Formula, Space group, Case, lab value, Theory, Remark, Result
VW, Cmmm, -, -, MACE-MPA-0 (machine-learned potential), -, mean atomic volume 14.9 Å^3/atom
Mn2SnS4, Cmmm, +1.5% shear strain between [010] and [100], -, rev-vdW-DF2+SOC, -, largest local spin magnetic moment μ_spin 4.164 Bohr magnetons; max. abs. orbital moment on a single atom 0.007 Bohr magnetons
CaCdAsCl, R-3m, -, -, r2SCAN+D3(BJ), -, ΔHf -1.50 eV per atom
TiPd2, I4/mmm, +1% uniaxial strain along [100], -, r²SCAN, without LO-TO splitting, highest phonon wavenumber at q = 0 (without LO–TO splitting) 211 1/cm
TiSe3, P21/m, -, -, GFN1-xTB (tight binding), doubtful, mean atomic volume 18.6 Å^3/atom
silica (SiO2), P21/c, +0.75% biaxial strain in the (100) plane, unstrained SiO2 (P42/mnm): highest zone-centre phonon = 966.2 cm⁻¹ (Raman), r²SCAN, without LO-TO splitting, highest phonon wavenumber at q = 0 (without LO–TO splitting) 1206 1/cm
PrMn2SiGe, Cmcm, -, -, GGA-PBEsol, doubtful, ΔHf -0.53 eV per atom
BaPdBi2, Cmcm, -, -, optB88-vdW, doubtful: it includes the strain energy of another functional's geometry, ΔHf -0.56 eV per atom